| Compound | Space group | expt. | Functional | Unit-cell parameter a [Å] | Unit-cell parameter c [Å] |
|---|---|---|---|---|---|
| hexagonal terbium indate | P63cm | a = 6.309, c = 12.307 Å (273 K, diffraction) | LAK | 6.368 | 12.395 |
| Mn3O8Ta2 | I41/a | a = 11.273 Å (tetragonal anion-deficient fluorite-related, 300 K, powder neutron diffraction) | vdW-DF3-opt2 | 11.224 | 9.792 |